Calculated properties

r2SCAN+D3(BJ) run on KTe (potassium telluride) (space group Pbam, orthorhombic) finished: mean atomic volume = 34.7 Å3/atom; vs expt.: KTe (P63/mmc): volume = 42.70 Å³/atom (diffraction)